DFT results

compound & symmetry & method & result & lab value \\
\hline
2H-silver aluminate & - & an optimally tuned hybrid with spin-orbit coupling & calculated band-gap energy 3.60 eV & AgAlO2 (Pna21): band gap 2.95 eV (powder) \\
Ca$_{2}$Mg$_{4}$AsP$_{3}$ & P-3m1 & r2SCAN+rVV10 & shear modulus 45 GPa; elastic modulus 109 GPa & - \\
Al$_{4}$Mo$_{5}$ReN$_{12}$ & P-62m & DFT-r2SCAN & volume per atom 9.7 Å^3/atom & - \\
Mg$_{2}$ZnP$_{3}$H$_{3}$ & C2 & DFT-HSE06 & volume per atom 17.5 Å^3/atom & - \\